Simulation summary

With PW91, we obtain for tetragonal ordered Hf0.75Zr0.25O2 (P-42m, #111) ((001) biaxial strain, ε = +0.5%) (remark: doubtful) a hole effective mass (harmonic mean over directions) of 1.628 m_e. Calculations on monoclinic NiAs2 (C2/c, #15) with LDA (VWN) (remark: doubtful: the gap is so narrow that the bands may be inverted) yield a conduction-band effective mass of 0.61 m_e. Calculations on rhombohedral PbSiCSn (R3m, #160) with r2SCAN+rVV10 yield a density of 7.709 g/cm³, a mean nearest-neighbour distance of 2.233 Å, a unit-cell parameter a of 3.179 Å, a c of 27.02 Å and a mean first-shell distance at the Pb site of 2.817 Å. Calculations on rhombohedral ordered SnS0.5Se0.5 (R-3m, #166) with HSE06@PBE (remark: doubtful: the step to a band edge, which was taken from another method's bands, may not hold here) yield a computed minimum direct band gap of 0.312 eV. Calculations on cubic ordered Sn0.25Si0.75C (P-43m, #215) (ε_[111] = -0.5%, uniaxial) with GW (G0W0 from PBE) yield a computed band gap of 2.44 eV. With PBE, we obtain for monoclinic Zn5CdO6 (Cm, #8) an atomic volume of 12.8 Å³/atom. With PBEsol, we obtain for MoSi2-type Au2Al (I4/mmm) (at 4 GPa) a N(E) within ~0.2 eV of EF of 0.234 states/eV per atom and a Fermi-surface average of vF of 11.59 10⁵ m/s. With LDA, we obtain for ZnGeN2 (R3m) (-0.8% biaxial strain in the (0001) plane) an atomic volume of 11.1 Å³/atom. In experiments on unstrained ZnGeN2 (Pna21), the volume is 11.40 Å³/atom (diffraction). With PET-OMat-S (machine-learned potential), we obtain for rhombohedral Al4NP2As (R3m, #160) (remark: without LO-TO splitting) a highest optical phonon frequency at Γ of 667 cm⁻¹. Calculations on hexagonal ordered Ta0.2Nb0.8N (P-6m2, #187) ((11-20) plane strained biaxially by +2.4%, remaining dimensions unchanged) with r2SCAN yield a ⟨σ∥⟩ (tension positive) of 18.47 GPa. With Tersoff (force field), we obtain for orthorhombic ordered Ge0.375Si0.625 (Amm2, #38) (ε_[010] = -1.6%, uniaxial) a lowest zone-centre optic mode frequency (negative when imaginary) of 123.3 cm⁻¹. Calculations on rhombohedral GaSc3O6 (R3, #146) with PBE yield an atomic volume of 11.4 Å³/atom. With PET-OMat-S (machine-learned potential), we obtain for Y2Mn2N3Cl3 (P-6m2) a ΔHf of -1.00 eV atom⁻¹. Calculations on monoclinic AlScIn2N4 (Cm, #8) (at the lattice parameters of In2GaAlN4) with PET-MAD-S 1.6 (machine-learned potential) yield a lowest zone-centre optic mode frequency (negative when imaginary) of 104.1 cm⁻¹. With RPBE, we obtain for rhombohedral CoFeSi4 (R-3m, #166) (at a pressure of 5 GPa) a N(E) within ~0.2 eV of EF of 0.568 states/eV per atom. With SevenNet-0 (machine-learned potential), we obtain for orthorhombic W3VNb2 (Cmmm, #65) a B0 of 249 GPa. Calculations on orthorhombic CsCNS (Pnma, #62) ((001) plane strained biaxially by +1%, remaining dimensions unchanged) with r2SCAN yield a hole effective mass (harmonic mean over directions) of 4.857 m_e. Calculations on Li2MgNb2O7 (I4/mmm) with PBEsol yield a density of 4.074 g/cm³, a mean nearest-neighbour distance of 2.011 Å, a unit-cell parameter a of 3.900 Å, a c of 18.01 Å and an average distance from the Mg site to its 12 nearest neighbors of 2.666 Å. Calculations on hcp Pd (at a pressure of 6 GPa) with r2SCAN yield a N(E) within ~0.2 eV of EF of 2.087 states/eV per atom and a Fermi-surface average of vF of 2.508 10⁵ m/s. With PBEsol, we obtain for trigonal Mo7NbN8 (P3m1, #156) an atomic volume of 10.0 Å³/atom. Calculations on orthorhombic NiPdGeSi (Pmn2_1, #31) ((001) biaxial strain, ε = +3%) with PBE yield an atomic volume of 14.9 Å³/atom. With HSE06, we obtain for monoclinic TiSnPb2O6 (P2_1/c, #14) a computed band gap of 2.68 eV. Calculations on CdZnSe2 (P-4m2) with PBEsol yield an atomic volume of 25.0 Å³/atom. Calculations on a sheet of CaCl2 (+1.2% biaxial strain in its plane) with r2SCAN yield an electron affinity of 2.07 eV. Calculations on hexagonal ZnTe (P6_422, #181) with revPBE yield a ΘD (elastic) of 201.4 K. When ZnTe (F-43m) is measured, the Debye temperature is 220 K. Calculations on trigonal ordered AlP0.5As0.5 (P3m1, #156) with PBE (remark: doubtful) yield a conduction-band effective mass of 0.33 m_e. Calculations on rhombohedral ordered In0.4Al0.6As (R3m, #160) with r2SCAN+D3(BJ) yield a ΔHf of -0.48 eV atom⁻¹. With PBEsol, we obtain for half-Heusler PtTiGe a lowest zone-centre optic mode frequency (negative when imaginary) of 199.7 cm⁻¹. Calculations on orthorhombic SnZn2O4 (Pbam, #55) ((001) biaxial strain, ε = +0.5%) with r2SCAN (remark: doubtful) yield a hole effective mass (harmonic mean over directions) of 2.321 m_e. With rVV10, we obtain for MgSnO2 (P4mm) a density of 4.012 g/cm³, a mean nearest-neighbour distance of 2.071 Å, a unit-cell parameter a of 3.900 Å and an average distance from the Mg site to its 4 nearest neighbors of 2.013 Å. Calculations on trigonal AlIn3P3As (P3m1, #156) with LDA yield a computed minimum direct band gap of 0.428 eV. Calculations on Cd4S3Se (P3m1) with PBE (remark: without LO-TO splitting) yield a highest optical phonon frequency at Γ of 279 cm⁻¹.